Simulation summary

When RbPb2I5 [I4/mcm] is calculated with GGA-PBEsol, the lattice constant a is 8.864 Å, the lattice constant c is 15.47 Å, the density is 6.200 g/cm³, the mean distance to the nearest neighbour is 3.247 Å, the shortest distance from I to its first shell of neighbours is 3.143 Å and the longest distance from I to its first shell of neighbours is 3.328 Å. When AgNO3 [R3c] is calculated with GGA-PBEsol, the lattice constant a is 5.094 Å, the lattice constant c is 16.95 Å, the density is 4.443 g/cm³, the mean distance to the nearest neighbour is 1.491 Å, the shortest distance from N to its first shell of neighbours is 1.263 Å and the longest distance from N to its first shell of neighbours is 1.263 Å. In experiments on AgNO3 (R3c), a = 5.16, c = 16.58 Å (diffraction structure determination). In experiments on AgNO3 (Pbca), the density is 4.352 g/cm³ (292 K). When beta-SnSe [Cmcm] (+1% biaxial strain in the (010) plane) is calculated with rev-vdW-DF2, the lattice constant a is 4.304 Å, the lattice constant b is 11.75 Å, the lattice constant c is 4.321 Å, the density is 6.006 g/cm³, the mean distance to the nearest neighbour is 2.734 Å and the shortest distance from Se to its first shell of neighbours is 2.734 Å. Measurements on unstrained SnSe (Pnma) find a density of 6.179 g/cm³. We ran GGA-PBE on the sodium iron arsenide NaFeAs [P4/nmm] (-3% biaxial strain in the (001) plane) and found that its lattice constant a is 3.836 Å, its lattice constant c is 7.196 Å, its density is 4.823 g/cm³, its mean distance to the nearest neighbour is 2.562 Å, its shortest distance from Na to its first shell of neighbours is 2.938 Å and its longest distance from Na to its first shell of neighbours is 3.268 Å. In experiments on unstrained NaFeAs (anti-PbFCl structure, P4/nmm), a = 3.949, c = 7.04 Å (Na-deficient). When Ge2V2O5 [P-3m1] is calculated with rev-vdW-DF2, the lattice constant a is 2.882 Å, the lattice constant c is 14.99 Å, the density is 5.041 g/cm³ and the mean distance to the nearest neighbour is 2.060 Å. We ran rVV10 on Ge2SeCTe5 [P3m1] and found that its lattice constant a is 4.064 Å, its lattice constant c is 16.98 Å, its density is 5.977 g/cm³ and its mean distance to the nearest neighbour is 2.794 Å. When ordered Ge0.25Si0.75O2 [Pmmm] (+0.8% biaxial strain in the (001) plane) is calculated with GGA-PBEsol, the lattice constant a is 2.756 Å, the lattice constant b is 6.052 Å, the lattice constant c is 6.019 Å, the density is 4.713 g/cm³, the mean distance to the nearest neighbour is 1.798 Å and the shortest distance from O to its first shell of neighbours is 1.776 Å. We ran GGA-PBEsol on ferroelectric LiNbO3 [R3c] (+3% biaxial strain in the (11-20) plane) and found that its lattice constant a is 5.226 Å, its lattice constant c is 14.23 Å, its density is 4.487 g/cm³, its mean distance to the nearest neighbour is 1.913 Å, its shortest distance from Nb to its first shell of neighbours is 1.863 Å and its longest distance from Nb to its first shell of neighbours is 2.216 Å. As measured, unstrained LiNbO3 (R3c) has a density of 4700 kg/m³ (single crystal, trigonal 3m). As measured, unstrained LiNbO3 (hexagonal, R3c) has a = 5.15, c = 13.86 Å (single crystal). When the lithium manganese niobium oxide Li2MnNbO4 [Imma] (+1.5% biaxial strain in the (010) plane) is calculated with GGA-PBE, the lattice constant a is 5.957 Å, the lattice constant b is 6.094 Å, the lattice constant c is 9.092 Å, the density is 4.542 g/cm³, the mean distance to the nearest neighbour is 2.088 Å and the shortest distance from O to its first shell of neighbours is 2.015 Å. We ran GGA-PBEsol on ordered Cd0.5Hg0.25Zn0.25S [P3m1] (-1% uniaxial strain along [11-20]) and found that its lattice constant a is 4.044 Å, its lattice constant c is 13.35 Å, its density is 5.476 g/cm³, its mean distance to the nearest neighbour is 2.449 Å, its shortest distance from Cd to its first shell of neighbours is 2.502 Å and its longest distance from Cd to its first shell of neighbours is 2.523 Å. When thortveitite (Sc2Si2O7) (-2% biaxial strain in the (001) plane) is calculated with GGA-PBE, the lattice constant a is 6.429 Å, the lattice constant b is 8.416 Å, the lattice constant c is 4.818 Å, the density is 3.364 g/cm³, the mean distance to the nearest neighbour is 1.716 Å and the shortest distance from Sc to its first shell of neighbours is 2.076 Å. When Sc2Si2O7 (C2/m) is measured, a = 6.503, b = 8.498, c = 4.682 Å (structure refinement, on the paper's own axes). When unstrained Sc2Si2O7 (thortveitite, C2/m) is measured, the density is 3.3 g/cm³. We ran r²SCAN on ordered Hf0.5Zr0.5Mo2N3 [P312] (+1% biaxial strain in the (0001) plane) and found that its lattice constant a is 5.110 Å, its lattice constant c is 5.721 Å, its density is 9.468 g/cm³, its mean distance to the nearest neighbour is 2.206 Å, its shortest distance from Zr to its first shell of neighbours is 2.262 Å and its longest distance from Zr to its first shell of neighbours is 2.262 Å. When ordered Mg0.5Cd0.25Zn0.25O [C2/m] is calculated with GGA-PBEsol, the lattice constant a is 10.72 Å, the lattice constant b is 6.205 Å, the lattice constant c is 7.574 Å, the density is 5.742 g/cm³, the mean distance to the nearest neighbour is 2.149 Å and the β of the conventional cell is 90.16 °. When SnSTe [R3m] is calculated with r²SCAN, the lattice constant a is 3.624 Å, the lattice constant c is 22.12 Å, the density is 5.512 g/cm³ and the mean distance to the nearest neighbour is 2.814 Å. We ran GGA-PBE on the chromium nickel phosphide CrNiP8 [P-31c] and found that its lattice constant a is 6.146 Å and its lattice constant c is 8.615 Å. We ran GGA-PBEsol on TiSiC2 [P3m1] and found that its lattice constant a is 3.172 Å, its lattice constant c is 15.95 Å, its density is 3.584 g/cm³ and its mean distance to the nearest neighbour is 1.933 Å. When ordered As2Se0.5S0.5 [Pc] is calculated with r2SCAN+D3(BJ), the lattice constant a is 6.389 Å, the lattice constant b is 10.75 Å, the lattice constant c is 3.892 Å, the density is 5.153 g/cm³, the mean distance to the nearest neighbour is 2.351 Å and the β of the conventional cell is 98.17 °. When ZrGe2SiSe8 [Imm2] (at 4 GPa) is calculated with r²SCAN, the lattice constant a is 8.461 Å, the lattice constant b is 8.469 Å, the lattice constant c is 7.549 Å, the density is 5.503 g/cm³, the mean distance to the nearest neighbour is 2.475 Å and the mean distance from the Se site to its 3 nearest neighbours is 2.534 Å. We ran GGA-PBEsol on ordered Ge0.5Si0.5O2 [F-43m] (at 1.5 GPa) (remark: doubtful) and found that its lattice constant a is 7.645 Å, its mean distance to the nearest neighbour is 1.619 Å and its mean distance from the Ge site to its 4 nearest neighbours is 1.709 Å. When CoCdSb2S2 [Pm] is calculated with LDA, the lattice constant a is 5.160 Å, the lattice constant b is 3.721 Å, the lattice constant c is 6.206 Å, the density is 6.676 g/cm³, the mean distance to the nearest neighbour is 2.390 Å and the β of the conventional cell is 91.32 °. When the tungsten oxide W3O8 [Cmmm] is calculated with GGA-PBE, the lattice constant a is 6.544 Å, the lattice constant b is 10.29 Å, the lattice constant c is 3.812 Å, the density is 8.791 g/cm³, the mean distance to the nearest neighbour is 1.921 Å and the shortest distance from W to its first shell of neighbours is 1.902 Å. When MgCoGe2O6 [C2/c] is calculated with PBE+U, the lattice constant a is 9.730 Å, the lattice constant b is 9.064 Å, the lattice constant c is 5.240 Å and the β of the conventional cell is 100.7 °. We ran GGA-PBE on In2NAs [Pmn2_1] (+3.6% biaxial strain in the (001) plane) and found that its lattice constant a is 4.007 Å, its lattice constant b is 7.310 Å, its lattice constant c is 6.191 Å, its density is 5.834 g/cm³, its mean distance to the nearest neighbour is 2.336 Å and its shortest distance from In to its first shell of neighbours is 2.228 Å. We ran GGA-PBE on Sr2TaSnO6 [P4/mmm] and found that its lattice constant a is 4.134 Å, its lattice constant c is 8.358 Å, its density is 6.636 g/cm³ and its mean distance to the nearest neighbour is 2.201 Å. When WCrGe2Si2 [Amm2] is calculated with GGA-PBE, the lattice constant a is 4.570 Å, the lattice constant b is 4.573 Å, the lattice constant c is 7.960 Å, the density is 8.728 g/cm³, the mean distance to the nearest neighbour is 2.590 Å and the shortest distance from W to its first shell of neighbours is 2.603 Å. We ran PBE+D3(BJ) on ordered Hf0.2Ti0.8Se2 [P-3m1] (+1.6% biaxial strain in the (0001) plane) and found that its lattice constant a is 3.591 Å, its lattice constant c is 29.14 Å, its density is 5.917 g/cm³, its mean distance to the nearest neighbour is 2.580 Å, its shortest distance from Ti to its first shell of neighbours is 2.563 Å and its longest distance from Ti to its first shell of neighbours is 2.566 Å. When Ga3NPAs [P3m1] (-1.2% biaxial strain in the (11-20) plane) is calculated with GGA-PBE, the lattice constant a is 3.718 Å, the lattice constant c is 9.122 Å, the density is 4.949 g/cm³, the mean distance to the nearest neighbour is 2.188 Å, the shortest distance from N to its first shell of neighbours is 1.964 Å and the longest distance from N to its first shell of neighbours is 2.241 Å. When LaB2C2 [P4/mbm] (-1% biaxial strain in the (001) plane) is calculated with GGA-PBE, the lattice constant a is 5.348 Å, the lattice constant c is 4.001 Å, the density is 5.357 g/cm³, the mean distance to the nearest neighbour is 1.783 Å, the shortest distance from La to its first shell of neighbours is 2.833 Å and the longest distance from La to its first shell of neighbours is 2.881 Å. Measurements on unstrained LaB2C2 (P4/mbm) find a = 5.402, c = 3.959 Å (diffraction). When Al6P4SbAs [Cm] is calculated with GGA-PBEsol, the lattice constant a is 6.876 Å, the lattice constant b is 11.91 Å, the lattice constant c is 6.876 Å, the density is 3.016 g/cm³, the mean distance to the nearest neighbour is 2.397 Å and the β of the conventional cell is 109.4 °. We ran GGA-PBE on the titanium molybdenum carbide Ti3Mo3C5 [Cm] and found that its lattice constant a is 5.308 Å, its lattice constant b is 9.159 Å, its lattice constant c is 5.339 Å, its density is 6.667 g/cm³, its mean distance to the nearest neighbour is 2.067 Å and its β of the conventional cell is 109.4 °. We ran GGA-PBEsol on Ba2SrTi3O9 [Cmmm] (-1% biaxial strain in the (001) plane) and found that its lattice constant a is 5.529 Å, its lattice constant b is 16.57 Å, its lattice constant c is 3.973 Å, its density is 5.928 g/cm³, its mean distance to the nearest neighbour is 2.116 Å and its shortest distance from Ba to its first shell of neighbours is 2.763 Å. We ran GGA-PBEsol on Cd3S2Se [P-3m1] and found that its lattice constant a is 3.875 Å, its lattice constant c is 9.514 Å, its density is 6.448 g/cm³, its mean distance to the nearest neighbour is 2.730 Å, its shortest distance from Se to its first shell of neighbours is 2.793 Å and its longest distance from Se to its first shell of neighbours is 2.793 Å.